Simulation summary

ZrTi2N3 (space group P-6m2) | DFT (r2SCAN) | volume: 10.4 Å³ per atom
Ag₃ScAs₂O₈ (space group C2/m, no. 12), at 2 GPa | hybrid DFT (HSE06) | volume: 13.3 Å³ per atom
PbSn₂GeSe₂Te₂ (space group Pm, no. 6), -1.6% biaxial strain in the (001) plane | DFT (LDA) | volume: 26.6 Å³ per atom
Mg₂SiO₄ (space group Cmc2₁, no. 36), at 5 GPa | DFT (r2SCAN) | volume: 8.5 Å³ per atom; vs experiment: Mg2SiO4 (Pnma) at ambient pressure: volume 10.37 Å³/atom (298 K, diffraction)
ZnPtTi₄ (space group Cmmm, no. 65) | hybrid DFT (HSE06) | volume: 15.9 Å³ per atom
AlBN₂ (space group R3m, no. 160), +0.8% uniaxial strain along [0001] | CHGNet 0.3.0 (machine-learned potential) | volume: 8.2 Å³ per atom
AlCuNi₂ (space group I4/mmm, no. 139), +1% biaxial strain in the (001) plane | mBEEF | volume: 11.2 Å³ per atom
AlLiTe₂ (space group P3m1, no. 156) | r²SCAN+rVV10 | volume: 26.2 Å³ per atom
Pb2SeTe (space group R3m) | PET-MAD-S 1.6 (machine-learned potential) | volume: 42.5 Å³ per atom
Ca2CuZnO4 (space group P4/mmm) | SevenNet-l3i5 (machine-learned potential) | volume: 15.2 Å³ per atom
Co3CuAl2 (space group P4mm) | DFT-PBEsol | volume: 11.4 Å³ per atom
Zn₂Ca₂O₂SeTe (space group P3m1, no. 156) | DFT (r2SCAN) | volume: 20.0 Å³ per atom
RbNaSe (space group P4/nmm, no. 129) | hybrid DFT (HSE06) | volume: 34.9 Å³ per atom
Au₃Rh₂ (space group I4/mmm, no. 139) | hybrid DFT (HSE06) (remark: doubtful) | volume: 16.2 Å³ per atom
AlMo₂TiN₄ (space group P3m1, no. 156) | DFT-PBEsol | volume: 11.5 Å³ per atom
ZnCdHg3STe4 (space group Cm) | hybrid DFT (HSE06) | volume: 32.0 Å³ per atom
La2Ni2SiP (space group P-6m2) | hybrid DFT (HSE06) | volume: 19.8 Å³ per atom
NiIrSi₄ (space group R3̄m, no. 166) | hybrid DFT (HSE06) | volume: 14.1 Å³ per atom
Sn₂HfO₆ (space group P3̄1m, no. 162), +2.4% uniaxial strain along [0001] | r²SCAN+D3(BJ) | volume: 12.1 Å³ per atom
C15 Co₂Zr (space group Fd3̄m, no. 227), +1.6% uniaxial strain along [001] | DFT (r2SCAN) | volume: 13.4 Å³ per atom; vs experiment: unstrained Co2Zr (Fd-3m): volume 13.89 Å³/atom (diffraction)
SnSi₅C₆ (space group P4̄m2, no. 115) | GFN1-xTB (tight binding) | volume: 11.6 Å³ per atom
Zn₂AgPd₂Ca (space group P3̄m1, no. 164) | r²SCAN+rVV10 | volume: 17.9 Å³ per atom
GaCuSe₂ (space group P4₂/m, no. 84) | DFT (LDA) | volume: 24.1 Å³ per atom; vs experiment: GaCuSe2 (I-42d): volume 21.76 Å³/atom (293 K, diffraction)
Sn₂Pb₂SeTe₃ (space group R3m, no. 160), -0.5% biaxial strain in the (0001) plane | rev-vdW-DF2 | volume: 31.9 Å³ per atom
Zr₆Mo₂TiN₃ (space group C2/m, no. 12) | PET-OMat-S (machine-learned potential) | volume: 16.8 Å³ per atom
Mg3CuNi2In3 (space group P-62m) | DFT-PBEsol | volume: 16.7 Å³ per atom
Cr₂V (space group C2/m, no. 12) | DFT (r2SCAN) | volume: 11.9 Å³ per atom
AlCu₂Ni₂ (space group I4/mmm, no. 139) | EAM (force field) | volume: 12.7 Å³ per atom
Ga₂BAs₃ (space group I4̄m2, no. 119), +3% biaxial strain in the (001) plane | PBEsol+D3(BJ) | volume: 19.8 Å³ per atom
In₄AuCu (space group P4/mmm, no. 123) | PET-OMAD-S (machine-learned potential) | volume: 21.9 Å³ per atom
Cr2Co (space group Fd-3m), -1% biaxial strain in the (111) plane | MEAM (force field) | volume: 12.6 Å³ per atom
ordered Ga₀.₅Al₀.₅P (space group P4̄m2, no. 115), -2.4% biaxial strain in the (110) plane | GFN1-xTB (tight binding) | volume: 21.4 Å³ per atom